At the MACE-MPA-0 (machine-learned potential) level, MnNdO3 (#221) (remark: not the ground state) shows an atomic volume of 12.0 Å³/atom. In the lab, MnNdO3 (Pnma) shows a volume of 11.67 Å³/atom (323 K, diffraction).

According to r2SCAN, Si4CSn3 (#6) (+1.6% uniaxial strain parallel to [100]) has an atomic volume of 22.1 Å³/atom.

At the LDA level, WMoS4 (P-6m2) (+1% biaxial strain in the (0001) plane) shows an atomic volume of 17.1 Å³/atom.

At the LDA level, GeZrO4 (Cmmm) shows an atomic volume of 11.0 Å³/atom. In the lab, GeZrO4 (I41/a) shows a volume of 10.41 Å³/atom (diffraction).